Computed values

1. CsCr2F6 [C2]: PBE+U average volume per atom 19.6 Å^3/atom
2. CsMnO$_2$ [#82]: r²SCAN+U largest atom-resolved magnetic moment 3.45 μ_B, magnetic polarization J 0.62 T, spin polarization ratio at the Fermi energy (absolute value) 100 %, energy gain of the FM state over the most stable alternative spin configuration 51.5 meV per magnetic atom
3. Pd$_3$CuZn$_2$ [#123]: r2SCAN meta-GGA mass per unit volume 10.42 g/cm³, signed distance to the hull of all other phases (positive above) 9 meV atom⁻¹, E$_{coh}$ 3.66 eV/atom, DOS at the Fermi level 0.28 per eV per atom
4. Ni$_3$Cu [#166]: r2SCAN meta-GGA mass per unit volume 9.28 g/cm³, signed distance to the hull of all other phases (positive above) 26 meV atom⁻¹, E$_{coh}$ 4.44 eV/atom, DOS at the Fermi level 1.02 per eV per atom
5. Ho$_5$O$_5$Br$_3$Cl$_2$ [#166]: r²SCAN+rVV10 mass per unit volume 6.82 g/cm³, signed distance to the hull of all other phases (positive above) 11 meV atom⁻¹
6. Ca$_9$Ni [#164]: DFT (PBE) average volume per atom 38.6 Å^3/atom
7. Li2PtF6 [P42/mnm]: r2SCAN meta-GGA mass per unit volume 5.50 g/cm³, signed distance to the hull of all other phases (positive above) -105 meV atom⁻¹, E$_{coh}$ 3.92 eV/atom; vs experimental value: Li2PtF6 (Na2SnF6 type, P21/c): density = 5.33 g/cm³ (direct density measurement)
8. BC$_3$ [#194]: r²SCAN+rVV10 calculated E$_g$ (direct) 0.39 eV
9. LiSbS$_2$ [#33]: r2SCAN meta-GGA average volume per atom 21.9 Å^3/atom
10. U$_9$B$_2$N$_9$ [#156]: r2SCAN meta-GGA (remark: the magnetic order is undecided) largest atom-resolved magnetic moment 1.59 μ_B, magnetic polarization J 0.61 T, spin polarization ratio at the Fermi energy (absolute value) 59 %, energy gain of the FM state over the most stable alternative spin configuration 0.0 meV per magnetic atom
11. RuCu$_2$H$_6$ [#225]: r2SCAN meta-GGA net magnetic moment μ 0.00 μB/atom
12. cubic GaAs: r²SCAN+rVV10 calculated bandgap 1.03 eV; vs experimental value: band gap = 1.43 eV (bulk)
13. Mg2VO4 [I41/amd]: r²SCAN+U average volume per atom 10.3 Å^3/atom
14. Fe4O5 [Cmcm]: PBE+U formation energy -1.53 eV/atom
15. NaAlSiS$_4$ [#82]: DD-RSH-CAM calculated bandgap 6.23 eV
16. MnO [#143]: r²SCAN+U net magnetic moment μ 0.00 μB/atom
17. EuTaO2N [P4/mbm]: r2SCAN meta-GGA (remark: the magnetic order is undecided) net magnetic moment μ 0.00 μB/atom
18. W$_6$Co$_6$Be [#166]: r2SCAN meta-GGA net magnetic moment μ 0.00 μB/atom
19. In$_2$Te$_3$ [#44]: r2SCAN meta-GGA average volume per atom 37.4 Å^3/atom; vs experimental value: In2Te3 (F-43m): volume = 35.18 Å³/atom (diffraction)
20. Rb$_2$NbClF$_6$ [#42]: r²SCAN+rVV10 average volume per atom 22.5 Å^3/atom
21. K2PtBi2 [Cmcm]: r²SCAN+rVV10 bulk modulus 19 GPa
22. PtGa [P63/mmc]: r2SCAN meta-GGA formation energy -0.71 eV/atom; vs experimental value: PtGa (P213): formation enthalpy = -115 kJ/mol, or -0.594 eV per atom (give or take 0.024, by direct synthesis calorimetry)
23. ZnIn$_2$S$_4$ [#74]: r²SCAN+rVV10 mass per unit volume 4.68 g/cm³, signed distance to the hull of all other phases (positive above) 64 meV atom⁻¹, E$_{coh}$ 3.53 eV/atom; vs experimental value: ZnIn2S4 ((III)a layered polytype, R3m): density = 4.42 g/cm³
24. NbOsSi [#189], spin polarization neglected: DFT (PBE) formation energy -0.55 eV/atom
25. Zn2Sc2(CN2)5 [P-1]: DFT (PBE) average volume per atom 12.8 Å^3/atom
26. α-TiNI: HSE06+D3 average volume per atom 19.7 Å^3/atom; vs experimental value: volume = 20.68 Å³/atom (diffraction)
27. Mn$_4$FeAu [#123]: r2SCAN meta-GGA mass per unit volume 9.03 g/cm³, signed distance to the hull of all other phases (positive above) 66 meV atom⁻¹, E$_{coh}$ 3.61 eV/atom, DOS at the Fermi level 0.63 per eV per atom
28. Cs2NaLiF4 [Amm2]: r²SCAN0 calculated E$_g$ (direct) 9.09 eV, mass per unit volume 4.10 g/cm³, signed distance to the hull of all other phases (positive above) 65 meV atom⁻¹
29. Pt$_3$Cu$_9$Al$_4$ [#215]: DFT (PBE) net magnetic moment μ 0.00 μB/atom
30. BaZnAl [#44]: r2SCAN meta-GGA net magnetic moment μ 0.00 μB/atom
31. La$_4$BiO$_4$Br [#65]: HSE06 hybrid DFT calculated bandgap 2.28 eV
32. CeNi$_4$In [#216]: r2SCAN meta-GGA (remark: the magnetic order is undecided) net magnetic moment μ 0.06 μB/atom